Calculated properties

PBE+D3(BJ) predicts that CuSc2S3Se [P-6m2] has a lattice parameter a of 3.749 angstrom and a c of 12.00 angstrom. PBEsol gives Sb substituting for Sn in GeSiCSn [P3m1] (1 in 9) a lattice parameter a of 3.718 angstrom, a c of 6.160 angstrom, an average nearest-neighbor distance at the 3-coordinate dopant site of 2.267 angstrom and a relative variation of the volume per atom of 0.607 %. PBEsol predicts that the point defect N_O (site 1 of 8) in Ti3ZrO8 [Cm] (site fraction 1/24) has a lattice parameter a of 10.57 angstrom, a b lattice parameter of 3.857 angstrom, a c of 7.635 angstrom, an average nearest-neighbor distance at the 3-coordinate dopant site of 2.006 angstrom and a relative variation of the volume per atom of 0.299 %. PBEsol gives SnBi2CoO6 [R3] a lattice parameter a of 5.696 angstrom and a c of 13.95 angstrom. PBE predicts that Ga substituting for Si in HfNi2Si2 [I4/mmm] (under -1.6% of biaxial strain in the (001) plane, 10% Ga) has a lattice parameter a of 3.692 angstrom, a c of 9.920 angstrom, an average nearest-neighbor distance at the 5-coordinate dopant site of 2.346 angstrom and a relative variation of the volume per atom of 0.688 %. PBEsol predicts that ZnMg5O6 [C2/m] has a lattice parameter a of 15.50 angstrom, a b lattice parameter of 2.986 angstrom and a c of 5.168 angstrom. PBE predicts that the point defect Fe_Zn (site 2 of 4) in ZnMgO2 [Cm] (doped with 25% iron) (remark: doubtful) has a lattice parameter a of 21.69 angstrom. PBEsol gives InAl2N3 [P3m1] a lattice parameter a of 3.244 angstrom and a c of 15.88 angstrom. PBE predicts that ZnTi2Si [Pmmm] has a lattice parameter a of 2.788 angstrom, a b lattice parameter of 3.862 angstrom, a c of 5.547 angstrom, a ρ_calc of 5.260 g/cc, a nearest-neighbor distance averaged over all atoms of 2.740 angstrom and a minimum nearest-neighbour distance of 2.724 angstrom. r2SCAN predicts that the point defect Ga_Cd in ZnCdMg2O4 [Amm2] (site fraction 1/4) has a lattice parameter a of 3.330 angstrom, a b lattice parameter of 7.865 angstrom, a c of 8.067 angstrom, an average nearest-neighbor distance at the 4-coordinate dopant site of 1.872 angstrom and a relative variation of the volume per atom of -1.728 %. PBE gives ZnCdO2 [Cm] (ε_biaxial = +3%, strain plane (10-10) in the ordered-cell basis) a lattice parameter a of 5.708 angstrom, a b lattice parameter of 3.520 angstrom and a c of 6.120 angstrom. PBE gives Ni substituting for Cu in WMoCuAl5 [P4/mmm] (1 in 4) a lattice parameter a of 3.782 angstrom, a c of 8.247 angstrom, an average nearest-neighbor distance at the 12-coordinate dopant site of 2.697 angstrom and a relative variation of the volume per atom of -0.278 %. PBEsol gives D024 Ni3Ti a lattice parameter a of 5.030 angstrom, a c of 8.209 angstrom, a ρ_calc of 8.270 g/cc, a nearest-neighbor distance averaged over all atoms of 2.480 angstrom and a minimum nearest-neighbour distance of 2.436 angstrom. In the lab, it shows a = 5.101, c = 8.307 Å (D0_24). r2SCAN predicts that AlInSb2 [P3m1] has a lattice parameter a of 4.487 angstrom, a c of 7.402 angstrom, a ρ_calc of 4.959 g/cc, a nearest-neighbor distance averaged over all atoms of 2.719 angstrom and a minimum nearest-neighbour distance of 2.681 angstrom. r2SCAN gives GaAlB4N6 [Pm] a lattice parameter a of 4.780 angstrom, a b lattice parameter of 2.765 angstrom and a c of 6.830 angstrom. PBE gives InGaPAs [R3m] a lattice parameter a of 4.141 angstrom and a c of 20.27 angstrom. PBEsol predicts that the point defect Sn_In (site 3 of 3) in GaIn3S6 [R3] (site fraction 1/9) has a lattice parameter a of 6.470 angstrom, a c of 17.46 angstrom, an average nearest-neighbor distance at the 6-coordinate dopant site of 2.644 angstrom and a relative variation of the volume per atom of 1.011 %. PBE+D3(BJ) gives Bi substituting for Se in SnSSe [P-3m1] (under -0.8% of biaxial strain in the (0001) plane (on the ordered crystal's own axes), 1 in 8) a lattice parameter a of 3.725 angstrom, a c of 12.09 angstrom, an average nearest-neighbor distance at the 3-coordinate dopant site of 3.157 angstrom and a relative variation of the volume per atom of 1.543 %. PBE gives the point defect S_N (4-fold site) in BaSiN2 [P2_1/c] (site fraction 1/16) a lattice parameter a of 6.537 angstrom, a b lattice parameter of 7.748 angstrom, a c of 5.763 angstrom, an average nearest-neighbor distance at the 2-coordinate dopant site of 2.228 angstrom and a relative variation of the volume per atom of 4.346 %. PBE predicts that a sheet of Bi3SbTe6 has a lattice parameter a of 4.396 angstrom, a b lattice parameter of 7.621 angstrom and a distance between the outermost atomic planes of 7.559 angstrom. PBEsol predicts that N substituting for O (next to 2 Mg and 4 Zn) in Mg2ZnO3 [I4/mmm] (under +0.75% of biaxial strain in the (001) plane, 6.67% N) has a lattice parameter a of 3.019 angstrom, a c of 12.67 angstrom, an average nearest-neighbor distance at the 6-coordinate dopant site of 2.094 angstrom and a relative variation of the volume per atom of 0.564 %. PBEsol gives Co2CaAs2 [I4/mmm] a lattice parameter a of 3.961 angstrom, a c of 10.10 angstrom, a ρ_calc of 6.449 g/cc, a nearest-neighbor distance averaged over all atoms of 2.466 angstrom and a minimum nearest-neighbour distance of 2.305 angstrom. In experiments on it, c = 10.273 Å (ThCr2Si2-type collapsed tetragonal, x-ray diffraction). PBE gives the point defect Zn_Cu in GaAlCu2O4 [P-3m1] (site fraction 1/8) a lattice parameter a of 2.953 angstrom, a c of 11.56 angstrom, an average nearest-neighbor distance at the 2-coordinate dopant site of 1.971 angstrom and a relative variation of the volume per atom of 1.119 %. PBE predicts that Co2Ir [P-3m1] has a lattice parameter a of 2.628 angstrom, a c of 6.238 angstrom, a ρ_calc of 13.80 g/cc, a nearest-neighbor distance averaged over all atoms of 2.511 angstrom and a minimum nearest-neighbour distance of 2.453 angstrom. PBEsol predicts that calcite calcium carbonate has a lattice parameter a of 5.006 angstrom, a c of 16.86 angstrom, a ρ_calc of 2.725 g/cc, a nearest-neighbor distance averaged over all atoms of 1.506 angstrom and an average distance from Ca to its 6 nearest neighbors of 2.350 angstrom. When CaCO3 (R-3c) is measured, a = 4.99, c = 17.062 Å (calcite, powder, precipitated at 80 C, no additive, XRD) and the density is 2.71 g/cm³ (calcite, at STP). PBE predicts that the point defect Bi_Zn in SnZnLi2Se4 [I-4] (site fraction 1/4) has a lattice parameter a of 6.007 angstrom, a c of 11.78 angstrom, an average nearest-neighbor distance at the 4-coordinate dopant site of 2.836 angstrom and a relative variation of the volume per atom of 4.147 %. PBEsol gives niobium monoarsenide [I4_1md] a lattice parameter a of 3.445 angstrom, a c of 11.59 angstrom, a ρ_calc of 8.105 g/cc, a nearest-neighbor distance averaged over all atoms of 2.605 angstrom and a minimum nearest-neighbour distance of 2.605 angstrom. In the lab, it shows a = 3.45, c = 11.671 Å (single crystal, 295 K, single-crystal X-ray diffraction) and a density of 7.93 g/cm³ (tetragonal). PBEsol gives the point defect P_As (5-fold site) in tantalum diarsenide [C2/m] (doped with 8.33% phosphorus) a lattice parameter a of 9.291 angstrom, a b lattice parameter of 3.367 angstrom, a c of 7.737 angstrom, an average nearest-neighbor distance at the 5-coordinate dopant site of 2.653 angstrom and a relative variation of the volume per atom of -0.864 %. PBE predicts that the point defect Al_Sn in SnSi7 [Pmm2] (site fraction 1/4) has a lattice parameter a of 3.930 angstrom, a b lattice parameter of 7.905 angstrom, a c of 5.618 angstrom, an average nearest-neighbor distance at the 4-coordinate dopant site of 2.451 angstrom and a relative variation of the volume per atom of -1.160 %. PBEsol predicts that the point defect Bi_Se (next to 3 Hg and 1 Zn) in Zn5HgSe2Te4 [P3m1] (site fraction 1/6) has a lattice parameter a of 4.244 angstrom, a c of 21.18 angstrom, an average nearest-neighbor distance at the 4-coordinate dopant site of 2.740 angstrom and a relative variation of the volume per atom of 1.368 %. PBE gives YGdSb2 [R-3m] a lattice parameter a of 4.412 angstrom and a c of 21.61 angstrom. PBE predicts that the point defect Zn_Ga (site 1 of 2) in AlGaBAs3 [P3m1] (site fraction 1/6) has a lattice parameter a of 3.810 angstrom, a c of 19.33 angstrom, an average nearest-neighbor distance at the 4-coordinate dopant site of 2.403 angstrom and a relative variation of the volume per atom of -0.583 %.